Computed values

[SCAN] monoclinic PdAuSn4Bi4 (space group C2), 1 + 1 superlattice: DOS within ~0.4 eV of E_F = 0.454 states/eV per atom
[PBEsol] tetragonal Zr2NiPtGe2 (space group P-4m2), 4 + 4 superlattice: volume per atom = 17.9 A^3/atom
[PBE] monoclinic ordered GeTe0.5S1.5 (space group C2): ρ = 3.562 g/cm3, mean NN distance = 2.318 Å, unit-cell edge length a = 10.87 Å, lattice constant b = 5.852 Å, c = 6.245 Å, angle β between the conventional lattice vectors a and c = 120.0 °
[r²SCAN+rVV10] IrO2, sheet, two layers, turned 180°, O over O: calculated energy gap = 0.00 eV
[r²SCAN+D4] bismuth(III) sulfide (Bi2S3), freestanding sheet, two layers, turned 180°, S over S: IP = 6.58 eV
[PBE] trigonal ScAlB2N4 (space group P3m1), 3 + 3 superlattice (remark: doubtful: it includes the strain energy of another functional's geometry): formation energy per atom = -0.98 eV atom⁻¹
[SevenNet-l3i5 (machine-learned potential)] MgZnPI (space group Pm), 1 + 1 superlattice: K_0 = 29 GPa
[PET-MAD-S 1.6 (machine-learned potential)] monoclinic ordered In0.75Al0.25P (space group Cm): volume per atom = 24.3 A^3/atom
[PBEsol] monoclinic InGaSeS (space group Pm), 1 + 1 superlattice: electron effective mass = 0.30 mₑ
[rev-vdW-DF2] C, sheet, two layers, parallel, C over a hollow: bilayer E_bind per unit area = 0.329 J/m^2
[HSE06] MoTe2, sheet, two layers, parallel, Te over Te: IP = 5.19 eV
[PBE] hafnium diselenide (HfSe2), freestanding sheet, two layers, parallel, Se over a deeper Se: IP = 5.47 eV
[r²SCAN] monoclinic HfZr2MoN4 (space group Cm): DOS within ~0.4 eV of E_F = 0.456 states/eV per atom
[r²SCAN] orthorhombic NaLiSb2Se4 (space group Pmm2), 1 + 1 superlattice (remark: doubtful: the gap is so narrow that the bands may be inverted): electron effective mass = 0.06 mₑ
[HSE06] rhombohedral ordered In0.75Ga0.25As (space group R3m): calculated energy gap = 0.40 eV; vs expt.: In0.75Ga0.25As (alloy, F-43m): band gap = 0.57 eV (13 K, photoluminescence)
[LDA] ZIS (ZnIn2S4), freestanding sheet, two layers, turned 180°, S over Zn (remark: doubtful): DOS within ~0.2 eV of E_F = 0.119 states/eV per atom
[LDA] H2Cd2O2BrCl (space group P3m1), 3 + 3 superlattice: electron effective mass = 0.26 mₑ
[rev-vdW-DF2] NbNI, sheet, two layers, turned 180°, I over N: WF = 3.80 eV
[PBEsol] monoclinic Zr2PdPtSi4 (space group Pm), 1 + 1 superlattice: ρ = 8.021 g/cm3, mean NN distance = 2.567 Å, unit-cell edge length a = 5.281 Å, lattice constant b = 4.034 Å, c = 5.795 Å, angle β between the conventional lattice vectors a and c = 90.11 °
[PBE+D2] hexagonal CoAg (space group P-6m2): volume per atom = 14.1 A^3/atom
[PW91] tetragonal CoNiGe4 (space group P4/mmm): DOS within ~0.4 eV of E_F = 0.390 states/eV per atom
[LDA] tetragonal ordered Sn0.75Ge0.25 (space group P-4m2): DOS within ~0.4 eV of E_F = 0.095 states/eV per atom
[LDA (VWN)] tetragonal ordered EuSe0.5Te0.5 (space group P4/mmm): DOS within ~0.4 eV of E_F = 0.875 states/eV per atom, spin polarization near the Fermi level = 80.04 %, largest atomic spin magnetic moment = 6.780 μB
[PBE] Ti2CuRuNi2Al2 (space group P4mm), 1 + 1 superlattice: calculated energy gap = 0.00 eV